[r2SCAN+rVV10] ZrMo2Se4Te2 (P3m1): calculated density = 6.699 g/cc, nearest-neighbor distance averaged over all atoms = 2.639 Å, unit cell dimension a = 3.558 Å, unit-cell parameter c = 19.31 Å, mean distance between the molybdenum site and the 6 closest atoms = 2.619 Å
[PBEsol] Mo3S4 (R-3), at 3 GPa: atomic volume = 18.0 Å³/atom; vs measured: Mo3S4 (R-3) at ambient pressure: volume = 18.99 Å³/atom (diffraction)
[PBEsol] Ca5MgTe5S (Cm), +1.5% biaxial strain in the (100) plane, other dimensions held: calculated smallest direct gap = 2.005 eV
[PBEsol] KTiTe2 (R3m), on the lattice of KZrTe2: speed of sound (longitudinal, polycrystalline) = 3.270 km s⁻¹, transverse elastic wave velocity in the polycrystal = 1.914 km s⁻¹, Debye temperature ΘD from the average sound velocity = 203.0 K
[rev-vdW-DF2] Mo3NbSe8 (P-6m2): formation energy per atom = -0.72 eV atom⁻¹
[SOGGA] VCu3 (Pm-3m): atomic volume = 12.2 Å³/atom
[PBEsol] USn (R-3m): atomic volume = 22.7 Å³/atom
[r2SCAN] KLa2MnO5 (Immm), spins 120° spiral: total magnetic moment per atom = 0.00 μ_B/atom
[HSE06] YScZnIn (P42/mmc) (remark: doubtful: it includes the strain energy of another functional's geometry): energy per atom referenced to the F-43m atomic arrangement = 18.67 meV atom⁻¹
[PBEsol] Ba3Sc2HfO9 (P-3m1): atomic volume = 14.3 Å³/atom
[PBEsol] Rb2Pt3S4 (Fmmm), -2% biaxial strain in the (001) plane: ε(0) = 10.0
[WC] VPd6In (P4/mmm), at 10 GPa: electronic DOS in a window of about ±0.2 eV centered on the Fermi energy = 0.540 states/eV per atom, spin polarization P close to the Fermi level = 39.95 %, largest local spin magnetic moment μ_spin = 0.460 μB
[r2SCAN] In3HfRh8 (P3m1): electronic DOS in a window of about ±0.4 eV centered on the Fermi energy = 0.834 states/eV per atom
[TASK] Ga4NAs3 (P3m1): electronic DOS in a window of about ±0.2 eV centered on the Fermi energy = 0.043 states/eV per atom
[r2SCAN] Pd5Cu (Cmmm), +0.75% biaxial strain in the (001) plane: unit cell dimension a = 3.895 Å, b-axis length = 11.72 Å, unit-cell parameter c = 3.812 Å, calculated density = 11.37 g/cc, nearest-neighbor distance averaged over all atoms = 2.702 Å, shortest Cu nearest-neighbour distance = 2.708 Å
[HSE06] Ca2Pd6Ga (C2/m), -1% uniaxial strain along [100]: calculated band-gap energy = 0.00 eV
[HSE06] CaZrN2 (R-3m), P2/m order with 50% unlike pairs: calculated band-gap energy = 1.40 eV
[r2SCAN] ordered Ba1.5Sr0.5MgSi2O7 (Cm), +3% uniaxial strain along [010], other dimensions held: strain-induced change in total energy = 6.148 meV atom⁻¹, tension-positive uniaxial stress = 4.756 GPa
[PET-OMat-S (machine-learned potential)] Fe2PtPd3Ni2 (Pmmm): lowest q = 0 optical phonon frequency ν_opt (minus sign if imaginary) = 86.20 cm^-1
[AM05] SnCdSSe (P2/m), on the lattice of SnGeSSe: calculated band-gap energy = 0.00 eV
[EAM (force field)] TiTa2Mo6 (P-31m): lowest q = 0 optical phonon frequency ν_opt (minus sign if imaginary) = 87.97 cm^-1
[r2SCAN] ScMn2Zn4 (I4/mmm) (remark: not the ground state): unit cell dimension a = 6.476 Å, unit-cell parameter c = 5.189 Å, mean distance between the zinc site and the 9 closest atoms = 2.681 Å
[PBEsol] ordered In0.625Ga0.375Te (Pm), +1.5% biaxial strain in the (001) plane, other dimensions held (remark: doubtful): strain-induced change in total energy = 3.619 meV atom⁻¹
[PBEsol] BaPdCuGa (R3m): atomic volume = 22.6 Å³/atom
[vdW-DF3-opt2] CaPt2AlSn (P4/nmm): electronic DOS in a window of about ±0.2 eV centered on the Fermi energy = 0.573 states/eV per atom
[PET-OMat-S (machine-learned potential)] MnCoGa (I4mm) (remark: without LO-TO splitting): highest Γ-point phonon frequency = 257 cm^-1
[PET-OMAD-S (machine-learned potential)] InGaAl4Sb4P2 (Cm) (remark: without LO-TO splitting): highest Γ-point phonon frequency = 399 cm^-1
[r2SCAN-L] Sc5Ag4In (P4/mmm): atomic volume = 20.6 Å³/atom
[EAM (force field)] Ni3PtAu2Cu9 (Cm): atomic volume = 12.7 Å³/atom
[r2SCAN] MgHfN2 (P3m1): formation energy per atom = -1.57 eV atom⁻¹
[PET-OMat-S (machine-learned potential)] BaNbO3 (Pm-3m), at 12 GPa: atomic volume = 13.4 Å³/atom; vs measured: BaNbO3 (Pm-3m) at ambient pressure: volume = 13.18 Å³/atom (diffraction)
[HSE06] YCuGeS3 (P21/m): atomic volume = 21.2 Å³/atom